SbAsF8 (P21/m): calculated and measured properties

### Volume
| source | value | notes |
|---|---|---|
| r2SCAN+rVV10 | 14.8 Å³/atom | calculated |
| r2SCAN+D4 | 14.41 Å³/atom | calculated |
| measured | 15.48 Å³/atom | diffraction |